Calculated properties

Al2Li2Si3GeO12 in No. 1
functional: GGA-PBE
theoretical band gap: 4.52 eV

Ge3C in No. 156
functional: GGA-PBEsol
length of lattice vector a: 3.588 Å
c lattice constant: 6.129 Å

cotunnite-type PbF2
functional: r²SCAN
length of lattice vector a: 6.408 Å
b-axis length: 3.880 Å
c lattice constant: 7.666 Å
calculated density: 8.545 g cm⁻³
average nearest-neighbor distance ⟨dNN⟩: 2.440 Å
smallest interatomic separation: 2.434 Å
expt.: a = 6.44, b = 3.899, c = 7.651 Å (diffraction, on the paper's own axes), density 8.44 g/cm³ (orthorhombic, 298 K)

WMo2, (001) film, about 13 Å thick ({110} on the underlying cubic axes)
functional: GGA-PBEsol
mean density of states in a window of roughly ±0.2 eV centred on EF: 0.768 states/eV per atom

chalcopyrite-type LiPN2, (110)-oriented surface, 8.1-Å-thick slab
functional: GGA-PBE
electron affinity (EA): 3.19 eV

perovskite MgGeO3, (001)-oriented surface, 7.4-Å-thick slab
functional: HSE06@PBE
valence band maximum below the vacuum level: 7.99 eV

chalcopyrite GaLiTe2, (110)-oriented surface, 6.8-Å-thick slab
functional: CHGNet 0.3.0 (machine-learned potential)
specific surface energy: 0.18 J/m2

Nb2LiNaO6 in No. 146
functional: r²SCAN
theoretical largest energy gap near the Fermi level: 4.428 eV
theoretical energy of the lowest unoccupied state relative to the highest occupied state: 4.428 eV

GeSiO4 in Cmmm, (010) surface, 9.2 Å film
functional: PBE+D3
electron affinity (EA): 5.45 eV

BiFeV in No. 216, W atom occupying a vanadium lattice site (W_V), 1 of 8 replaced
functional: GGA-PBEsol
remark: doubtful: the moment doesn't fit the electron count, so bands are partly filled on this k-mesh
M_tot per cell: 0.778 Bohr magnetons
largest single-site spin moment (m_max): 0.233 Bohr magnetons

VMoCo2Ni2 in C2
functional: revPBE
enthalpy of formation: -0.06 eV/atom

NbHfCN in No. 160, neutral N vacancy (VN), 28-atom cell, chemical potentials of the pure elements
functional: LDA
remark: doubtful: it includes the strain energy of another functional's geometry
energy of formation: 2.98 eV

BiSbTe3 in No. 160, 2D slab, 3-layer slab
functional: r2SCAN+rVV10
remark: doubtful
electron affinity (EA): 4.27 eV

ordered GeSe0.5S1.5 in No. 1
functional: GGA-PBEsol
electron effective mass m*: 1.02 m0

ordered Ge0.5Si2.5N4 in No. 82, neutral Ge-on-Si antisite defect (GeSi) (site 2 of 2), 28 atoms per supercell
functional: LDA
theoretical largest energy gap near the Fermi level: 3.482 eV
theoretical energy of the lowest unoccupied state relative to the highest occupied state: 3.482 eV

MgTe in P6422, (10-10) surface, 14.2 Å film
functional: PET-OMAD-S (machine-learned potential)
specific surface energy: 0.37 J/m2

ordered Hf0.8Zr0.2Se2 in No. 12, 2D slab, 2-layer slab
functional: LAK
theoretical band gap: 1.02 eV

InGa3AsPSb2 in Cm, (010) surface, 8.4 Å film
functional: LDA
theoretical Eg (direct): 1.165 eV

RuIn3 in P42/mnm, (001) surface, 10.9 Å film
functional: PET-OMAD-S (machine-learned potential)
specific surface energy: 1.41 J/m2

CSi2 in No. 156, (11-20)-oriented surface, 4.8-Å-thick slab
functional: PET-OMat-S (machine-learned potential)
specific surface energy: 1.45 J/m2

MnZn in Pm-3m, (110) surface, 10.4 Å film
functional: GGA-PBE
mean density of states in a window of roughly ±0.2 eV centred on EF: 0.765 states/eV per atom
spin polarization P close to the Fermi level: -55.78 %
largest single-site spin moment (m_max): 3.350 Bohr magnetons

Cu2Sb-type AlMnGe in No. 129, (100)-oriented surface, 5.8-Å-thick slab
functional: GGA-PBE
magnetization M: 0.76 μ_B/atom

LaCa in No. 221
functional: GGA-PBE
K0: 27 GPa

MoWGeSi3 in No. 38, (010)-oriented surface, 6.8-Å-thick slab
functional: GGA-PBE
remark: doubtful
mean density of states in a window of roughly ±0.2 eV centred on EF: 0.646 states/eV per atom

SrSe in Fm-3m, neutral Sr vacancy, 32-atom cell
functional: LDA
remark: doubtful: the moment doesn't fit the electron count, so bands are partly filled on this k-mesh
M_tot per cell: 1.18 Bohr magnetons
largest single-site spin moment (m_max): 0.086 Bohr magnetons

PtSn3Se8 in No. 10, Sb atom occupying a Sn lattice site (SbSn) (site 3 of 3), 1 of 6 replaced
functional: GGA-PBEsol
remark: doubtful: it includes the strain energy of another functional's geometry
substitution energy E_sub: 0.70 eV

rhombohedral LaGaO3 in R-3c
functional: GGA-PBE
volume: 12.2 Å³/atom
expt.: volume 11.91 Å³/atom (diffraction)

InNbLaC in No. 186, Al atom occupying an In lattice site (AlIn), doped with 12.5% aluminum
functional: revPBE
mean density of states in a window of roughly ±0.4 eV centred on EF: 0.656 states/eV per atom

ordered Mg0.5Zn0.5O in No. 156, (11-20)-oriented surface, 4.9-Å-thick slab
functional: HSE06@PBE
electron affinity (EA): 3.17 eV

zinc-blende CdTe in F-43m, Cl substituting for Te, 1 in 16
functional: LDA
substitution energy E_sub: -0.08 eV

Al2Ru2Mo2WNb in No. 115, Zn atom occupying an Al lattice site (ZnAl) (site 1 of 2), doped with 12.5% zinc
functional: GGA-PBEsol
length of lattice vector a: 4.372 Å
c lattice constant: 6.188 Å
average distance from the impurity site to the 8 nearest atoms: 2.671 Å
change in average atomic volume: -0.119 %

BiFe4Ta4Sb3 in No. 215
functional: MACE-MPA-0 (machine-learned potential)
polycrystalline shear modulus in the Voigt-Reuss-Hill approximation: 64.32 GPa
Young's modulus E in the Hill approximation: 175.7 GPa
highest Γ-point phonon frequency of the simulation cell: 272.3 1/cm
energy of mixing ΔE_mix (reference states: TaFeSb and TaFeBi, both in space group F-43m): -1.694 meV/atom
isotropic Poisson ratio (VRH): 0.366
polycrystalline P-wave velocity: 4.996 km/s